Calculated properties

Formula; Symmetry; Case; Functional; Remark; Result; experimental value
UAg2Si2; I4/mmm; -; LDA; doubtful: it includes the strain energy of another functional's geometry; formation energy from the elements -0.03 eV/atom; -
IrWO₄; I4₁md; -0.8% axial strain in the [100] direction; CHGNet 0.3.0 (machine-learned potential); -; "strain energy per atom 0.680 meV atom⁻¹; σ_uniaxial (tensile > 0) -2.208 GPa"; -
W₂Mo₂S₅Te₃; P3m1; -1.6% axial strain in the [112̄0] direction; r2SCAN+D3(BJ); -; strain averaged over the two transverse directions 0.290 %; -
Ti₂Co₃Al; R3̄m; -; PBEsol; -; "C33 338.9 GPa; C44 78.91 GPa; ν (Hill average) 0.280; longitudinal sound velocity v_l (polycrystalline) 7.032 km/s; shear sound speed (polycrystalline) 3.886 km/s; Debye temperature (elastic) 557.1 K"; -
BeZrIrAl; F4̄3m; -; HSE06; -; atomic volume 14.8 A^3/atom; -
Cd₄GeSiO₈; P2/m; (010) in-plane biaxial strain of +0.8%; rev-vdW-DF2; -; atomic volume 11.7 A^3/atom; -
Ga₂B₂N₃P; R3m; -; rev-vdW-DF2; -; atomic volume 10.3 A^3/atom; -
Ge₂H₆O₂Se; Cmcm; same cell size and shape as Ge₂H₆O₂S; HSE03; -; "calculated lowest direct band-gap energy E_dir 3.636 eV; hole effective mass (harmonic mean over directions) 1.333 m0"; -
Ni₈AuInSn₂; P3m1; under 16 GPa pressure; r2SCAN; -; "lattice constant a 4.078 Å; lattice parameter c 10.32 Å; mass per unit volume 11.38 g/cc; average distance from each atom to its closest neighbor 2.465 Å; shortest In–neighbor distance in the first coordination shell 2.577 Å; d_max from In to its first coordination shell 3.018 Å"; -
Y4SnBiS2; P2/m; -; PET-OMAD-S (machine-learned potential); without LO-TO splitting; highest optical phonon frequency at Γ 264 1/cm; -
Pb₅Ge₃O₈; I4mm; -; r2SCAN; -; "lattice constant a 7.620 Å; lattice parameter c 9.788 Å; mass per unit volume 8.074 g/cc; average distance from each atom to its closest neighbor 2.116 Å"; -
Sc₆WO₁₂; R3̄; (0001) in-plane biaxial strain of -2.4%; r2SCAN; -; "hole effective mass (harmonic mean over directions) 1.234 m0; ⟨σ_∥⟩ (tension positive) -8.838 GPa"; -
BaTeCl6; C2; -; PET-MAD-S 1.6 (machine-learned potential); -; bulk modulus K 16 GPa; -
NiTa₂O₆; Cmmm; -; MACE-MPA-0 (machine-learned potential); not the ground state; atomic volume 11.8 A^3/atom; NiTa2O6 (P42/mnm): volume = 11.33 Å³/atom (diffraction)
VNi6Ge6; P6/mmm; -; MACE-MPA-0 (machine-learned potential); -; atomic volume 13.2 A^3/atom; -
Ag₂InAlSSe₃; P1; -; HSE06; -; "strong-absorption onset (α = 10 μm⁻¹) 3.187 eV; R(589 nm) 21.11 %; refractive index at 589 nm 2.692; 589 nm extinction coefficient 0.138; refractive index at 193 nm 2.353; 193 nm extinction coefficient 1.411"; -